Within r2SCAN, tetragonal Al3Zr (at 8 GPa) is found to have an atomic volume of 16.1 Å^3/atom. Measurements on Al3Zr (I4/mmm) at ambient pressure find a volume of 17.28 Å³/atom (diffraction).
Within PBEsol, TaAl2 (space group Cmmm) is found to have an atomic volume of 15.8 Å^3/atom.
Hf4AuCuAl6 (space group C2/m) (+0.5% biaxial strain in the (001) plane) was studied in PET-OMat-S (machine-learned potential), where its atomic volume equals 17.2 Å^3/atom.
Within LDA, Al2O3 (space group R3m) (-0.75% biaxial strain in the (0001) plane) is found to have an atomic volume of 8.8 Å^3/atom. In experiments on unstrained Al2O3 (R-3c), the volume is 8.49 Å³/atom (diffraction).
Si5C3Ge2 (space group I-4m2) (at 1.5 GPa) was studied in PBE, where its atomic volume equals 14.0 Å^3/atom.
Within PBE+D3(BJ), Janus SnSSe (space group P3m1) is found to have an atomic volume of 24.0 Å^3/atom.
ScLuSi2O7 (space group C2/c) (C2 order with 33% unlike pairs) was studied in SevenNet-0 (machine-learned potential), where its atomic volume equals 12.3 Å^3/atom.
Within GFN1-xTB (tight binding), Sn2GeSi (space group Pmm2) (+1.5% biaxial strain in the (100) plane) is found to have an atomic volume of 28.0 Å^3/atom.